First-principles data

As measured, MoB (I41/amd) has a formation enthalpy of -104 kJ/mol, or -0.538 eV per atom (at 298 K). With HSE, we obtain for alpha-molybdenum monoboride (remark: doubtful: it includes the strain energy of another functional's geometry) a ΔE$_{f}$ of -0.6 eV per atom.